hybrid DFT (HSE06) run on F4LaTl [P4/mmm] finished: atomic volume = 18.8 Å³ per atom
DFT (r2SCAN) run on FeMn2O6Ta [R3] finished: atomic volume = 11.1 Å³ per atom
r2SCAN+rVV10 run on MoO5Sn2 [P21/c] finished: atomic volume = 16.3 Å³ per atom
hybrid DFT (HSE06) run on BaO6W2 [Pmma] finished: atomic volume = 13.7 Å³ per atom
DFT (r2SCAN) run on BaMgO8Si2Sr2 [P-3m1] finished: atomic volume = 13.1 Å³ per atom
r2SCANh run on CaNb6O16 [Amm2] finished: atomic volume = 12.6 Å³ per atom
r2SCAN+rVV10 run on Hg4Te5Zn [R3m] finished: atomic volume = 33.4 Å³ per atom
DFT (r2SCAN) run on silver thioarsenate [Pmn21] finished: atomic volume = 22.6 Å³ per atom; vs experiment: volume 22.33 Å³/atom (diffraction)